1. SnSiGeO6 (P1): PBE volume 15.2 Å³/atom
2. Ta3CN2 (Amm2), +1.5% biaxial strain in the (010) plane: PBEsol volume 11.7 Å³/atom
3. WC-type NbN, under uniaxial strain of +2% in the [11̄00] direction: r2SCAN volume 11.2 Å³/atom; vs observed: unstrained NbN (P-6m2): volume 10.44 Å³/atom (diffraction)
4. IrMnSi (Pnma, no. 62): PBEsol volume 13.5 Å³/atom
5. NbFePb₂O₆ (P4/mmm, no. 123), under uniaxial strain of +0.8% in the [001] direction: PBEsol volume 12.4 Å³/atom
6. NbSeS (P6̄m2, no. 187): PBE+D3(BJ) volume 19.9 Å³/atom
7. Sn₃CuAu₂ (Cmc2₁, no. 36), -1% isotropic strain within the (001) plane: PET-OMAD-S (machine-learned potential) volume 20.9 Å³/atom
8. hexagonal Na₃Sb, under uniaxial strain of +1% in the [11̄00] direction: vdW-DF-cx volume 30.1 Å³/atom; vs observed: unstrained Na3Sb (P63/mmc): volume 29.48 Å³/atom (diffraction)
9. Zr₂HfGeO₈ (C222, no. 21): PBEsol volume 13.2 Å³/atom
10. WNb₃O₈ (P2/m, no. 10), +2% isotropic strain within the (001) plane: PET-MAD-S 1.6 (machine-learned potential) volume 11.7 Å³/atom
11. ReW₃ (R3̄m, no. 166): PET-OMat-S (machine-learned potential) volume 15.9 Å³/atom
12. Hf3Si3N8 (P-6): PET-OMAD-S (machine-learned potential) volume 13.4 Å³/atom
13. Cd₂Mg₅O₇ (C2/m, no. 12), -3% isotropic strain within the (001) plane: PBEsol volume 10.1 Å³/atom
14. B11 TiAg (P4/nmm): MACE-MPA-0 (machine-learned potential) volume 17.6 Å³/atom; vs observed: TiAg (P4/mmm): volume 17.17 Å³/atom (diffraction)
15. AuBe₅ (F4̄3m, no. 216): PBE volume 9.5 Å³/atom; vs observed: volume 9.44 Å³/atom (diffraction)
16. Zr₂SrBaO₆ (P4/mmm, no. 123), 3 GPa: LDA volume 13.9 Å³/atom
17. Zn₂Na₂CSe (P4mm, no. 99), under uniaxial strain of +1.5% in the [110] direction: PET-OMat-S (machine-learned potential) volume 18.4 Å³/atom
18. AlGaO₃ (R3c, no. 161), under uniaxial strain of -1.5% in the [0001] direction: PBEsol volume 9.0 Å³/atom
19. BiCuCs₂Cl₆ (P4/mmm, no. 123): MACE-MPA-0 (machine-learned potential) volume 32.1 Å³/atom
20. Ba2LaNbO6 (C2/m): PBEsol volume 15.8 Å³/atom; vs observed: volume 16.10 Å³/atom (diffraction)
21. rock salt TiC (Fm3̄m, no. 225), -0.75% isotropic strain within the (001) plane: PBE volume 10.1 Å³/atom; vs observed: unstrained TiC (Fm-3m): volume 10.13 Å³/atom (diffraction)
22. Al, 1.5 GPa: EAM (force field) volume 16.3 Å³/atom; vs observed: Al (Fm-3m) at ambient pressure: volume 16.41 Å³/atom (diffraction)
23. Zn2SeTe (P3m1): Stillinger-Weber (force field) volume 25.6 Å³/atom
24. Ge₂Al₂Te₅ (P3̄m1, no. 164), 2 GPa: rev-vdW-DF2 volume 26.0 Å³/atom
25. Co₆Nb₇ (R3̄m, no. 166), under uniaxial strain of +0.5% in the [0001] direction: PBEsol volume 13.8 Å³/atom
26. Bi₃Sr (Pm3̄m, no. 221): LDA volume 30.0 Å³/atom
27. RuWO₄ (P4̄2₁m, no. 113): PET-MAD-S 1.6 (machine-learned potential) volume 10.9 Å³/atom
28. Hf3ZrO8 (I-42m): PBE volume 11.2 Å³/atom
29. double perovskite AgRb₂SbCl₆: PBEsol volume 29.0 Å³/atom
30. Au (Im-3m): MACE-MPA-0 (machine-learned potential) volume 18.2 Å³/atom; vs observed: Au (Fm-3m): volume 16.96 Å³/atom (diffraction)
31. TbNi4Si (Cmmm), +1% biaxial strain in the (001) plane: PET-OMat-S (machine-learned potential) volume 13.8 Å³/atom
32. V₄N (Pm3̄m, no. 221): PET-MAD-S 1.6 (machine-learned potential) volume 12.0 Å³/atom